{"compound": "Mn2Bi2Rh2O9", "space_group": "Pbam, no. 55", "method": "PBE+U", "maximum site-projected spin moment [μ_B]": 4.340}
{"compound": "cobalt rhodium oxide (CoRh2O4)", "space_group": "Fd-3m, no. 227", "method": "GGA-PBE", "maximum site-projected spin moment [μ_B]": 2.530, "expt.": "ordered moment = 3.11 μB (for Co, at 4 K, by neutron diffraction, on a powder)"}